tetragonal Ag₂HgSnSe₄ (space group #82)
functional: optB86b-vdW
V/N: 28.3 A^3/atom
experimental value: Ag2HgSnSe4 (Pmn21): volume = 27.13 Å³/atom (diffraction)

orthorhombic Y₃O₄Cl (space group #63)
functional: HSE
thermal-conductivity-weighted median phonon mean free path at room temperature from HSE06 BTE calculations: 5.7 nm
mean phonon thermal conductivity κph at room temperature for isotopically pure material (Boltzmann transport, HSE06): 3.91 W m⁻¹ K⁻¹
HSE06-BTE ratio of four-phonon to total scattering for heat-conducting modes at room temperature: 15.4 %

orthorhombic CdSnAsP (211) surface (space group #24)
functional: r²SCAN
E_surf: 0.65 J/m^2

orthorhombic InSb(P₂O₇)₂ (space group #33)
functional: r²SCAN, from the elastic constants
compressional wave speed in the polycrystal: 5.89 km s⁻¹
polycrystalline transverse sound velocity: 3.66 km s⁻¹
elastic Debye temperature: 510 K

orthorhombic In₃SbTe₂ (space group #71)
functional: r²SCAN+rVV10, from the Fermi surface
direction-averaged plasma frequency: 5.82 eV

Gd2Ru2O7 (space group Fd-3m)
functional: r²SCAN
formation energy per atom: -2.41 eV/atom

cubic KAlO₂ (space group #227)
functional: HSE
calculated smallest valence-to-conduction band separation at the same k-point: 4.56 eV

YbZn2P2 (space group P-3m1)
functional: r²SCAN
formation energy per atom: -0.86 eV/atom

tetragonal ordered Ga₀.₇₅Al₀.₂₅P (space group #121)
functional: HSE
calculated smallest valence-to-conduction band separation at the same k-point: 2.29 eV

Ta8Mo (space group I4/mmm), (100) surface
functional: r²SCAN
work function Φ: 3.76 eV

Ca3Ta2O8 (space group I41/a)
functional: DD-RSH-CAM with spin-orbit coupling
calculated difference between the lowest direct and fundamental band gaps (E_dir − Eg) in DD-RSH-CAM: 0.06 eV

eta6-Cu₅Sn₄
functional: MS2
V/N: 17.5 A^3/atom

monoclinic Mo₅Cr₁₁ (space group #6)
functional: DFT-LDA
shear modulus: 122 GPa
elastic modulus: 322 GPa

trigonal PbSnTeO₆ (space group #163)
functional: HSE
calculated Eg: 3.24 eV

RbCuO2 (space group Cmcm)
functional: r²SCAN+U
4-phonon to total scattering rate ratio τ_4ph⁻¹/τ_tot⁻¹ for heat-carrying modes (phonon BTE, r2SCAN+U, 300 K): 17.9 %

HfZrCN (space group R3m)
functional: the bands' velocities (r²SCAN, with PBEsol's spin-orbit correction)
plasma energy ħω_p calculated with r2SCAN, including any SOC shift: 6.68 eV

orthorhombic Co₂Be₃ (021) surface (space group #63)
functional: r²SCAN
work function Φ: 4.51 eV

SrZrSe3 (space group Pnma)
functional: derived from AMSET without the carriers' screening of phonons (r²SCAN's bands fitted to HSE06's, with spin-orbit coupling), and from the phonons' Boltzmann equation (r²SCAN+rVV10)
peak p-type ZT at 900 K with the lattice thermal conductivity scaled from 300 K: 0.364

M'-YTaO4 (space group P2/c)
functional: HSE
calculated smallest valence-to-conduction band separation at the same k-point: 6.12 eV
experimental value: YTaO4 (C2/c): band gap = 5.0 eV (transmittance)

hexagonal SmPdIn (space group #189)
functional: r²SCAN
formation energy per atom: -0.90 eV/atom

tetragonal NaGd₄S₅ (space group #87)
functional: HSE
calculated Eg: 0.00 eV

CoZn3 (space group I4/mmm)
functional: r²SCAN
theoretical density: 8.32 g/cm3
decomposition energy (negative if stable): 33 meV per atom
E_coh: 2.30 eV/atom
density of states at the Fermi level: 0.14 per eV per atom

tetragonal Y₇In₃N₂ (space group #139), temperature: 300
functional: r²SCAN
remark: without scattering by electrons; metallic, and in good metals electrons carry most of the heat; the lattice part leaves out scattering by electrons, so may be too high
lattice thermal conductivity along the most conductive direction at room temperature (BTE, r2SCAN): 7.47 W m⁻¹ K⁻¹
isotropic average of the lattice thermal conductivity tensor at room temperature without isotopic disorder (phonon Boltzmann equation, r2SCAN meta-GGA): 5.74 W m⁻¹ K⁻¹
r2SCAN-BTE κl ∥ a at room temperature: 7.47 W m⁻¹ K⁻¹
b-axis lattice thermal conductivity at room temperature from the Boltzmann transport equation with r2SCAN: 7.47 W m⁻¹ K⁻¹
c-axis κ_lat at room temperature from first-principles Boltzmann transport (r²SCAN): 2.26 W m⁻¹ K⁻¹

tetragonal BaLaO (space group #129)
functional: Meep, on r²SCAN
WGP ER (λ = 365 nm): 5.2 dB
wire-grid transmittance T at λ = 365 nm: 50 %